First-principles data

MACE-MPA-0 (machine-learned potential) predicts that LaCo [No. 194] has a formation enthalpy of -0.1 eV/atom.
HSE06 gives Nb2Ir3Ru3 [No. 187] (1/1 superlattice) a theoretical band-gap energy of 0.0 eV.
vdW-DF-cx gives UAs2O6 [No. 12] (remark: doubtful: it includes the strain energy of another functional's geometry) a formation enthalpy of -2.1 eV/atom.
AM05 predicts that Sc2HfZrN4 [P4/mmm] (1 + 1 superlattice) has a mean density of states in a window of roughly ±0.4 eV centred on EF of 0.221 states/eV per atom.
r2SCAN gives TaNbAu8Ag2 [P4/mmm] (2 + 2 superlattice) an average volume per atom of 17 Å³/atom.
r2SCAN gives Al2SnBi2 [No. 139] (remark: doubtful: it relaxed to a cell whose proportions differ from the given one's by over 8%) a formation enthalpy of 0.3 eV/atom.
WC predicts that NbCo2Ga [No. 225] has a mean density of states in a window of roughly ±0.4 eV centred on EF of 0.473 states/eV per atom, an electron spin polarization in an energy window around EF of 19.36 %, a highest spin moment of any atom of 0.983 μB, a magnetocrystalline anisotropy energy (positive for an easy axis) of 0.000 meV/atom, a MAE per unit volume (positive for easy-axis anisotropy) of 0.000 MJ/m³ and an orbital moment of the most magnetic element of 0.039 μB.
When VRh3 (Pm-3m) is measured, the volume is 13.55 Å³/atom (diffraction). PBEsol gives L12 VRh3 an average volume per atom of 13 Å³/atom.
PET-OMAD-S+D3(BJ) (machine-learned potential) gives ordered Cs0.5K0.5BaSb [No. 187] (2/2 superlattice) a modulus of rigidity (Hill average) of 18.02 GPa, a Young's modulus E in the Hill approximation of 44.17 GPa, a ν (Hill average) of 0.226, a polycrystalline longitudinal elastic wave velocity vl of 3.117 km/s, an aggregate shear-wave velocity VS of 1.855 km/s and a Debye temperature from elastic constants of 184.4 K.
PBEsol predicts that ordered Zn0.5Cd0.5CN2 [No. 166] (1/1 superlattice) has a k at 193 nm of 1.306, a mean long-wavelength refractive index of 2.183 and a birefringence (ne − no) of 0.798.
r2SCAN gives Mg2PdAl [No. 194] an average volume per atom of 18 Å³/atom.
HSE06 gives YSiGe [P6/mmm] (2 + 2 superlattice) a theoretical band-gap energy of 0.0 eV.
MACE-MPA-0 (machine-learned potential) predicts that Rh2BiSbS2 [No. 4] (2/2 superlattice) has a formation enthalpy of -0.5 eV/atom.
PBEsol gives ordered Ta0.5Nb0.5Co2 [No. 51] (2/2 superlattice) an average volume per atom of 12 Å³/atom.
PBEsol gives Y2AuPb [No. 11] a mean density of states in a window of roughly ±0.4 eV centred on EF of 0.803 states/eV per atom.
PET-MAD-S 1.6 (machine-learned potential) gives AgCu3Au3In [No. 187] (3/3 superlattice) an average volume per atom of 16 Å³/atom.